According to HSE06@PBE, a (11-20)-oriented slab of ordered Mg₀.₅Zn₀.₅O (thickness ≈ 8 Å, indexed as {110} in the underlying cubic cell) has a CBM depth below vacuum of 3.3 eV.

According to B3LYP, indium substituting for gallium in GaAl₅As₆ (No. 156) (1 out of 4) has a calculated widest band gap in the vicinity of the Fermi level of 2.378 eV and a calculated gap between the highest occupied and lowest unoccupied levels of 2.378 eV.

At the HSE06 level, Cd₃S₂Se (No. 156) shows a calculated minimum direct band gap of 1.657 eV.

At the optB88-vdW level, InGaAsSb (No. 6) shows a calculated gap between the highest occupied and lowest unoccupied levels of 0.000 eV.

At the PBEsol level, Al substituting for Ta in TaSi2C3 (P3m1) (1 in 4) (remark: doubtful: the average over energy may be far from the value at the Fermi level itself, and can even change the other way) shows a density of states N(E) averaged over approximately EF ± 0.4 eV of 0.187 states/eV per atom.

At the LDA level, a (100)-oriented slab of SiO₂ (roughly 8 Å in thickness, outermost O sites occupied by Se) shows a CBM depth below vacuum of 2.1 eV.

At the MACE-MPA-0 (machine-learned potential) level, B1 CsCl shows an average volume per atom of 44 Å^3/atom. When it is measured, the volume is 43.24 Å³/atom (diffraction).

According to MACE-MPA-0 (machine-learned potential), a neutral tellurium-on-gallium antisite in a sheet of GaTe (36-atom host supercell, Te-rich regime) has an energy of formation of 1.2 eV.

At the PBE+D3(BJ) level, Mo4S3Se2Te3 (Cm) shows a unit-cell parameter a of 26.51 Å, a unit-cell parameter b of 3.308 Å, a unit cell dimension c of 5.679 Å, a density ρ of 6.886 g/cm³, an average nearest-neighbor distance of 2.497 Å and a conventional-cell β of 98.78 deg.

At the LDA level, a neutral vacant carbon site in Si₃CGe₂ (No. 8) (supercell size: 30 atoms, reference: pure elements) (remark: doubtful: it includes the strain energy of another functional's geometry) shows an energy of formation of 1.0 eV.

At the PBE level, CoZn (No. 191) shows an average volume per atom of 15 Å^3/atom.

According to r2SCAN+rVV10, a free-standing 2D crystal of germanane (GeH) (No. 164) (2-layer) has an average electron effective mass of 0.06 m_e.

According to PBE, the (110) face of AlSb (film thickness 8.8 Å) has a calculated band-gap energy of 0.8 eV. When bulk AlSb (sphalerite, F-43m) is measured, the band gap is 1.6 eV (298 K).

According to PBEsol, the (11-20) face of ScInO₃ (No. 161) (film thickness 8.1 Å) has a surface energy of 1.4 J/m2.

According to PET-OMAD-S (machine-learned potential), a neutral nitrogen-on-carbon antisite in Zr₃CN₂ (No. 139) (supercell size: 30 atoms, reference: pure elements) has an energy of formation of -1.9 eV.

At the HSE06@PBE level, a free-standing 2D crystal of AlN (No. 187) (4-layer) shows a calculated minimum direct band gap of 4.134 eV. In the lab, AlN (F-43m) shows a smallest direct gap of 5.93 eV (film, spectroscopic ellipsometry).